Ti3Pt (P63/mmc) | r2SCAN | volume 16.2 Å³/atom; vs measured: Ti3Pt (Pm-3n): volume 15.91 Å³/atom (diffraction)
N2IBrCl2 (P-1, triclinic) | rVV10 | volume 28.5 Å³/atom
ZrTiHf2O8 (Immm) | WC | volume 12.0 Å³/atom
Ra2LaMoO6 (Fm-3m, cubic), -1.5% (001) biaxial strain | r2SCAN | volume 16.1 Å³/atom
Pt2CuAl (I4/mmm, tetragonal) | LDA | volume 13.3 Å³/atom
Y2Pt3CuAl2 (P3m1, trigonal) | r2SCAN+rVV10 | volume 18.2 Å³/atom
HgF (I4/mmm, tetragonal) | LDA | volume 16.1 Å³/atom; vs measured: volume 18.25 Å³/atom (diffraction)
Sc2AgIn (P4/mmm), at 1 GPa | HSE03 | volume 21.1 Å³/atom
Sr4S3Se (P4/mmm, tetragonal), external pressure of 0.5 GPa | PBE0-1/3 | volume 28.0 Å³/atom
NbMo4Pt2Al (P-4m2, tetragonal) | MACE-MPA-0 (machine-learned potential) | volume 15.8 Å³/atom
K2I3Br (C2/m, monoclinic) | r2SCAN | volume 48.1 Å³/atom
MoIrSi (Imma, orthorhombic) | r2SCAN+SOC | volume 14.1 Å³/atom
Hg2Zn2SeTe3 (P-4m2) | LDA | volume 28.5 Å³/atom
RbKLi2Se2 (P4mm, tetragonal), +3% (110) biaxial strain | PBEsol | volume 26.1 Å³/atom
MgTiF6 (C2/m, monoclinic) | LDA | volume 12.8 Å³/atom
InGaAl2Sb4 (P-4m2, tetragonal) | SCAN | volume 30.4 Å³/atom